Ga4Sb3Bi in P-43m, +1.6% biaxial strain in the (001) plane by DFT (PBE) => calculated density 5.643 g cm⁻³, mean nearest-neighbour distance 2.725 Å, min. Ga–1NN distance 2.718 Å, largest Ga–ligand distance in the first coordination shell 2.772 Å, strain along the (001) plane normal -1.436 %
HfGeSiO₆ in P2, monoclinic by DFT (PBE) => calculated density 3.708 g cm⁻³, mean nearest-neighbour distance 1.715 Å, a 5.387 Å, cell length b 6.173 Å, cell parameter along the c axis 5.686 Å, β (conventional cell) 117.3 degrees
LiBiF₆ in R-3, rhombohedral by DFT (PBEsol) => calculated density 5.021 g cm⁻³, mean nearest-neighbour distance 2.020 Å, cell parameter along the c axis 14.05 Å, Bi-site bond length averaged over the 6 nearest neighbours 2.020 Å [observed: a = 5.181, c = 13.99 Å (diffraction)]
MnTaO₂Se₂ in Cmmm, orthorhombic by DFT (PBEsol) => calculated density 7.276 g cm⁻³, mean nearest-neighbour distance 2.185 Å, a 7.097 Å, cell length b 8.832 Å, cell parameter along the c axis 3.101 Å, Mn-site bond length averaged over the 2 nearest neighbours 2.285 Å
CdGe₂HfO₅ in P3m1, trigonal by rVV10 => calculated density 6.307 g cm⁻³, mean nearest-neighbour distance 2.122 Å, a 3.348 Å, cell parameter along the c axis 14.00 Å, Cd-site bond length averaged over the 3 nearest neighbours 2.101 Å
SnPbSeTe in Cm, monoclinic by DFT (PBEsol) => calculated density 7.473 g cm⁻³, mean nearest-neighbour distance 3.009 Å, a 14.54 Å, cell length b 4.373 Å, cell parameter along the c axis 7.548 Å, β (conventional cell) 99.62 degrees
HfSi₂O₆ in C222, orthorhombic by DFT (PBEsol) => calculated density 3.547 g cm⁻³, mean nearest-neighbour distance 1.665 Å, a 5.213 Å, cell length b 9.878 Å, cell parameter along the c axis 6.012 Å, Hf-site bond length averaged over the 4 nearest neighbours 1.940 Å
ordered InGa₀.₅Al₀.₅Se₃ in P-6m2, hexagonal by DFT (PBE) => calculated density 5.228 g cm⁻³, mean nearest-neighbour distance 2.605 Å, a 4.233 Å, cell parameter along the c axis 16.38 Å, average Se-site bond length (first coordination sphere) 2.642 Å
cubic perovskite SrNbO3 in Pm-3m, +1% biaxial strain in the (001) plane by DFT (PBE) => calculated density 5.586 g cm⁻³, mean nearest-neighbour distance 2.203 Å, min. Sr–1NN distance 2.878 Å, largest Sr–ligand distance in the first coordination shell 2.901 Å, strain along the (001) plane normal -0.612 %
In₂GaSb₃ in P3m1, trigonal by DFT (PBE) => calculated density 5.352 g cm⁻³, mean nearest-neighbour distance 2.783 Å, a 4.597 Å, cell parameter along the c axis 11.27 Å, Sb-site bond length averaged over the 4 nearest neighbours 2.817 Å
AgWP₂Se₆ in C2, monoclinic by rev-vdW-DF2 => calculated density 5.707 g cm⁻³, mean nearest-neighbour distance 2.325 Å, a 7.354 Å, cell length b 10.57 Å, cell parameter along the c axis 6.837 Å, β (conventional cell) 115.0 degrees
Pb₂HfSnO₆ in P4/mmm, tetragonal by DFT (PBEsol) => calculated density 9.792 g cm⁻³, mean nearest-neighbour distance 2.207 Å, a 4.103 Å, cell parameter along the c axis 8.133 Å, Pb-site bond length averaged over the 12 nearest neighbours 2.893 Å
C40 VSi2 in P6222 by DFT (LDA) => calculated density 4.835 g cm⁻³, mean nearest-neighbour distance 2.459 Å, a 4.503 Å, cell parameter along the c axis 6.285 Å, V-site bond length averaged over the 10 nearest neighbours 2.549 Å [observed: density 4.7 g/cm³ (hexagonal), a = 4.56, c = 6.36 Å (C40)]
ZrPd5 in F-43m by DFT (PBEsol) => calculated density 10.87 g cm⁻³, mean nearest-neighbour distance 2.706 Å, a 7.249 Å, average Pd-site bond length (first coordination sphere) 2.753 Å
CaHg₂Sb₂ in I4/mmm, tetragonal by DFT (PBEsol) => calculated density 8.143 g cm⁻³
Al₃B₅As₈ in P3m1, trigonal by PBE+D3(BJ) => calculated density 4.644 g cm⁻³, mean nearest-neighbour distance 2.123 Å, a 3.400 Å, cell parameter along the c axis 26.23 Å, average As-site bond length (first coordination sphere) 2.257 Å
ZrMoCN in R3m by DFT (PBE) => calculated density 7.822 g cm⁻³, mean nearest-neighbour distance 2.212 Å, a 3.182 Å, cell parameter along the c axis 15.48 Å, Zr-site bond length averaged over the 6 nearest neighbours 2.270 Å
2H-CuGaO₂ in P6₃/mmc, hexagonal by PBE+D3(BJ) => calculated density 6.147 g cm⁻³, mean nearest-neighbour distance 1.898 Å, a 2.990 Å, cell parameter along the c axis 11.53 Å, smallest separation between any copper atom and another atom 1.862 Å [observed: CuGaO2 (R-3m): density 6.034 g/cm³ (X-ray)]
Pb₂NbTiO₆ in P4mm, tetragonal by DFT (PBEsol) => calculated density 8.557 g cm⁻³, mean nearest-neighbour distance 2.139 Å, a 5.623 Å, cell parameter along the c axis 3.996 Å, Nb-site bond length averaged over the 6 nearest neighbours 1.997 Å
KLaHfRuO₆ in F-43m, cubic by DFT (PBEsol) => calculated density 7.271 g cm⁻³, mean nearest-neighbour distance 2.134 Å, a 7.967 Å, Ru-site bond length averaged over the 6 nearest neighbours 1.953 Å
NaAs in F-43m, cubic by DFT (PBEsol) => calculated density 2.412 g cm⁻³, mean nearest-neighbour distance 2.797 Å, a 6.460 Å, smallest separation between any sodium atom and another atom 2.797 Å
alpha-WP₂ by DFT (PBEsol) => calculated density 9.408 g cm⁻³, mean nearest-neighbour distance 2.381 Å, a 8.465 Å, cell length b 3.151 Å, cell parameter along the c axis 7.455 Å, β (conventional cell) 119.2 degrees [observed: density 9.3 g/cm³ (α), a = 8.49, b = 3.162, c = 7.456 Å (alpha, monoclinic OsGe2-type, single crystal, single-crystal X-ray diffraction, on the paper's own axes)]
rock-salt SrTe in Fm-3m, +3% biaxial strain in the (001) plane by DFT (PBEsol) => calculated density 4.690 g cm⁻³, mean nearest-neighbour distance 3.284 Å, min. Sr–1NN distance 3.284 Å, largest Sr–ligand distance in the first coordination shell 3.406 Å, strain along the (001) plane normal -0.715 % [observed: unstrained SrTe (rock-salt, Fm-3m): density 4.83 g/cm³]
In2GaNAs2 in Imm2 by DFT (PBE) => calculated density 5.731 g cm⁻³, mean nearest-neighbour distance 2.287 Å, a 3.915 Å, cell length b 12.22 Å, cell parameter along the c axis 5.610 Å, N-site bond length averaged over the 4 nearest neighbours 2.189 Å